1. MoRu2Ir2Al4 (P3m1, #156), +3% uniaxial strain along [0001]: SCAN volume per atom 17 A^3/atom
2. TiTaNbN3 (Imm2, #44), +1.2% biaxial strain in the (010) plane: PBEsol volume per atom 10 A^3/atom
3. SnGeSeTe (Amm2, #38), -0.75% biaxial strain in the (001) plane: SevenNet-l3i5 (machine-learned potential) volume per atom 28 A^3/atom
4. In2PAs (P-4m2), +1.6% biaxial strain in the (110) plane: PET-MAD-S 1.6+D3(BJ) (machine-learned potential) volume per atom 27 A^3/atom
5. Ga4PAs3 (Amm2, #38): PET-MAD-S 1.6 (machine-learned potential) volume per atom 22 A^3/atom
6. Pb2GeSiO8 (Pm): MACE-MPA-0 (machine-learned potential) volume per atom 12 A^3/atom
7. NaAgCl2 (P4/mmm, #123): PET-MAD-S 1.6 (machine-learned potential) volume per atom 22 A^3/atom
8. TiO2 (P6222, #180): PBE volume per atom 20 A^3/atom [lab value: TiO2 (P42/mnm): volume 10.40 Å³/atom (diffraction)]
9. HfTiS4 (R-3m): PBEsol volume per atom 17 A^3/atom
10. Ga4SbAs3 (P3m1): PBEsol volume per atom 24 A^3/atom
11. MgY4ScOs2 (R-3m, #166): PET-OMat-S (machine-learned potential) volume per atom 22 A^3/atom
12. Ba2SrTi3O9 (Cmmm, #65), -1.2% uniaxial strain along [010]: rigid-ion Morse (force field) volume per atom 13 A^3/atom
13. ScTaO4 (P-4m2, #115): PET-OMAD-S+D3(BJ) (machine-learned potential) volume per atom 10 A^3/atom
14. BaSrHf2O6 (P4/mmm): LDA volume per atom 14 A^3/atom
15. cubic PbTiO3: AM05 volume per atom 12 A^3/atom [lab value: PbTiO3 (P4mm): volume 12.68 Å³/atom (298 K, diffraction)]
16. VTaSi2 (Pmmm, #47), at 10 GPa: LDA volume per atom 13 A^3/atom
17. NbWCo4 (F-43m, #216): MACE-MPA-0 (machine-learned potential) volume per atom 12 A^3/atom
18. Tl3CeF6 (Fm-3m), at 2 GPa: SevenNet-l3i5 (machine-learned potential) volume per atom 22 A^3/atom
19. In4GaAlSb6 (P3m1, #156): PBEsol volume per atom 33 A^3/atom
20. Mg2CdHgTe4 (Cm, #8): PET-OMat-S (machine-learned potential) volume per atom 36 A^3/atom
21. GeSi3O8 (C2), +1% biaxial strain in the (001) plane: MACE-MPA-0+D3(BJ) (machine-learned potential) volume per atom 15 A^3/atom
22. Hf2Ti2NbN5 (Cm, #8): PBEsol volume per atom 10 A^3/atom
23. β-PbF2: PBE volume per atom 18 A^3/atom [lab value: volume 17.38 Å³/atom (diffraction)]
24. Pd2CoNiSn2Si2 (Pm, #6): MACE-MPA-0 (machine-learned potential) volume per atom 16 A^3/atom